{"formula": "orthorhombic Ga4NAs3", "sg": "Cmmm", "xc": "LDA", "N(E) within ~0.2 eV of EF [states/eV per atom]": 0.393}
{"formula": "orthorhombic ZrTi3O8", "sg": "Immm", "xc": "WC", "calculated minimum direct band gap [eV]": 2.105}
{"formula": "cubic IrCoCuAl", "sg": "F-43m", "xc": "MACE-MPA-0 (machine-learned potential)", "remark": "without LO-TO splitting", "highest-frequency Γ mode without LO–TO splitting [cm-1]": 292}
{"formula": "SrPd2As2", "sg": "I4/mmm", "xc": "rSCAN", "average volume per atom [Å3/atom]": 20}
{"formula": "tetragonal Zn2LaTaN4", "sg": "I-4m2", "xc": "PBE", "N(E) within ~0.2 eV of EF [states/eV per atom]": 0.021}
{"formula": "LiPt", "sg": "Pm-3m", "xc": "PBE", "heat of formation [eV per atom]": -0.5}
{"formula": "tetragonal Cu2GaScSe4", "sg": "I-4", "xc": "PBE", "reciprocal of the direction-averaged inverse hole effective mass [m_0]": 0.764}
{"formula": "trigonal Au4Ag5Sn3", "sg": "P3m1", "xc": "vdW-DF-cx", "average volume per atom [Å3/atom]": 19}
{"formula": "trigonal Sn2C", "sg": "P-3m1", "xc": "LDA", "N(E) within ~0.2 eV of EF [states/eV per atom]": 0.547}
{"formula": "rhombohedral Ga3PO7", "sg": "R3m", "xc": "PBEsol", "a-axis lattice constant [Å]": 7.917, "unit-cell parameter c [Å]": 6.758, "crystal density [g/cc]": 4.782, "mean distance to the closest neighbouring atom [Å]": 1.718, "observed": "a = 7.897, c = 6.757 Å (293 K, diffraction), density = 4.807 g/cm³ (single crystal, 293 K, X-ray density, single-crystal XRD)"}
{"formula": "monoclinic LiAg3Cl4", "sg": "C2/m", "xc": "PBE+D3(BJ)", "calculated band gap [eV]": 1.5}
{"formula": "monoclinic PdNi7", "sg": "C2/m", "xc": "PBEsol", "crystal density [g/cc]": 9.779, "mean distance to the closest neighbouring atom [Å]": 2.450, "a-axis lattice constant [Å]": 8.645, "b-axis length [Å]": 4.999, "unit-cell parameter c [Å]": 4.315, "interaxial angle β in the conventional cell [deg]": 109.6}